Co6WNb [P-6m2, #187]
functional: MACE-MPA-0 (machine-learned potential)
compression modulus: 249 GPa

B1 YS
functional: PBEsol
compression modulus: 105 GPa
experiment: bulk modulus = 96.95 GPa (single crystal, from ultrasonic single-crystal elastic constants)

CaSe [P63/mmc]
functional: PBEsol
compression modulus: 40 GPa
experiment: CaSe (Fm-3m): bulk modulus = 51 GPa (equation of state)

NiAs-type ScTe
functional: PW91
compression modulus: 63 GPa